First-principles data

formula	symmetry	experiment	theory	ΔH_f [eV/atom]
Hf₂CaSrO₆	P2₁/m	-	DFT (r2SCAN)	-3.64
V3BN	Cmcm	-	DFT (r2SCAN)	-1.00
MoLi₃Cl₆	R3m	-	r2SCAN+D4	-1.71
NaTaO₃ (sodium tantalum oxide)	Cmcm	NaTaO3 (orthorhombic perovskite, Pnma): formation enthalpy -1378 kJ/mol, or -2.856 eV/atom (powder, 298 K, oxide melt solution calorimetry with thermochemical cycle)	DFT (r2SCAN)	-2.90
TiReB	Cmcm	-	DFT (r2SCAN)	-0.76
cubic cesium titanium(IV) iodide	-	-	r2SCAN+rVV10	-1.33
RuNbI6	F222	-	r2SCAN+rVV10	-0.35
CsKPt	Pnma	-	DFT-PBE	-0.03
AgBeAlTe3	P21	-	hybrid DFT (HSE06)	-0.47
Na3Mn2O5	P1	-	r2SCAN+U	-1.94
Be₂MgCaSe₄	I4̄	-	hybrid DFT (HSE06)	-1.22
Bi₂LaO₄Br	P4/mmm	-	r2SCAN+rVV10	-2.18
Pb₂BaF₆	P6̄	-	PBE0	-2.92
Mn₃SrCsAs₃	P4/nmm	-	r2SCAN+rVV10	-0.82
NbYKRbO₅	P4/nmm	-	DFT (r2SCAN)	-2.86
Ba5SrO2(CO4)2	Pmc21	-	DFT (r2SCAN)	-2.54